First-principles data

Calculations on ordered Ge1.5Si1.5N4 [No. 146] (under biaxial strain of +1.6% in the (0001) plane) with DFT (LDA) yield a theoretical direct gap E_g,dir of 2.901 eV.
With DFT-PBE, we obtain for LiAg3O2 [No. 72] a theoretical direct gap E_g,dir of 0.765 eV.
With PBE+D3, we obtain for KBe2BO3F2 [No. 155] (geometry optimized from trigonal R32) a theoretical direct gap E_g,dir of 6.224 eV. In the lab, it shows an optical gap of 9.7 eV (7 K, lowest).
Calculations on AlBN2 [R3m] (-2% biaxial strain in the (0001) plane) with DFT (r2SCAN) yield a theoretical direct gap E_g,dir of 4.418 eV.
With GW (G0W0 from PBE), we obtain for tin monosulfide [No. 62] (+2% uniaxial deformation along [001]) a theoretical direct gap E_g,dir of 1.112 eV. When unstrained SnS (alpha-SnS, orthorhombic Pnma) is measured, the smallest direct gap is 1.39 eV (single crystal, 27 K, spectroscopic ellipsometry).
Calculations on Ga3P2As [No. 119] with DFT-PBE yield a theoretical direct gap E_g,dir of 1.046 eV.
Calculations on Be3MgO4 [I-42m] (-1.5% biaxial strain in the (100) plane) with PBE0 yield a theoretical direct gap E_g,dir of 8.549 eV.
Calculations on Ba3HfZr2O9 [No. 123] (at a pressure of 3 GPa) with DFT-PBE yield a theoretical direct gap E_g,dir of 3.434 eV.
Calculations on ordered Sc0.8In0.2N [No. 71] (+2.4% axial strain along [001] at fixed cross-section) with GLLB-SC yield a theoretical direct gap E_g,dir of 2.211 eV.
Calculations on potassium arsenide [No. 225] with DFT (LDA) yield a theoretical direct gap E_g,dir of 0.856 eV.
Calculations on cubic lanthana with DFT-PBE yield a theoretical direct gap E_g,dir of 3.696 eV. Experimentally, La2O3 (C-form, Ia-3) has an optical gap of 5.6 eV (film, onset of strong absorption, UV absorption edge).
With HSEsol, we obtain for Pb2HfTiO6 [P4mm] a theoretical direct gap E_g,dir of 3.942 eV.
Calculations on zinc blende gallium nitride [No. 216] (at a pressure of 4 GPa) with GW (G0W0 from PBE) yield a theoretical direct gap E_g,dir of 2.913 eV. Measurements on GaN (zincblende, F-43m) at ambient pressure find a band gap of 3.3 eV (0 K).
Calculations on ZnIn2Se4 [I-4] with TPSS yield a theoretical direct gap E_g,dir of 1.185 eV. Experimentally, it has a smallest direct gap of 1.82 eV (thiogallate, 300 K, optical).
Calculations on ordered Si0.375Ge0.625 [No. 215] (under biaxial strain of +0.5% in the (001) plane) with PBE0@PBE yield a theoretical direct gap E_g,dir of 1.616 eV.
With DFT-PBEsol, we obtain for Sc2AlN3 [No. 164] (+2.4% uniaxial deformation along [0001]) a theoretical direct gap E_g,dir of 1.714 eV.